DFT results

Ta3GeO8 (space group I-42m, tetragonal) / MACE-MPA-0 (machine-learned potential) (remark: without LO-TO splitting) / highest zone-center phonon frequency: 729 cm⁻¹
TiSrO3 (space group P4mm, tetragonal) / GGA-PBE / energy relative to the Pm-3m structure: -1.67 meV/atom
rock salt HgTe (space group Fm-3m, cubic) / r²SCAN+D3(BJ) / volume: 27.8 Å³ per atom [experiment: HgTe (F-43m): volume = 33.85 Å³/atom (diffraction)]
HfZnMgSiO6 (space group R3, rhombohedral) / r²SCAN / calculated band gap: 4.60 eV
AlB2 (space group P6/mmm, hexagonal) / GGA-PBE / bulk modulus: 186 GPa [experiment: bulk modulus = 170 GPa]
FeMnBa2O6 (space group P4/mmm, tetragonal) / GGA-PBE / net magnetic moment: 0.68 μB per atom
NiLiSSe (space group P3m1, trigonal) / PET-OMat-S (machine-learned potential) / formation energy: -0.61 eV per atom
wurtzite CdSe (space group P63mc, hexagonal), (0001) biaxial strain, ε_∥ = +1.6%, ε_⊥ = 0 / GGA-PBEsol (remark: without LO-TO splitting) / highest zone-center phonon frequency: 177 cm⁻¹
Mo2WHfN4 (space group C2/m, monoclinic), (001) biaxial strain, ε_∥ = +3%, ε_⊥ = 0 / GGA-PBE / density of states within about 0.2 eV of the Fermi level: 0.392 states/eV per atom / energy relative to the unstrained cell: 44.25 meV/atom / mean in-plane stress, positive in tension: 21.00 GPa
GaAgK2Cl6 (space group Fm-3m, cubic), (111) biaxial strain, ε_∥ = -1.5%, ε_⊥ = 0 / GGA-PBEsol / energy relative to the unstrained cell: 4.190 meV/atom / mean in-plane stress, positive in tension: -1.318 GPa
ordered W0.5Mo0.5 (space group Cmmm, orthorhombic) / PET-OMat-S (machine-learned potential) / volume: 16.0 Å³ per atom
ordered In0.5Al0.5Sb (space group R3m, rhombohedral), uniaxial strain ∥ [0001]: -3%, transverse dimensions constant / GGA-PBEsol / hole mass (harmonic mean over directions): 0.069 m_e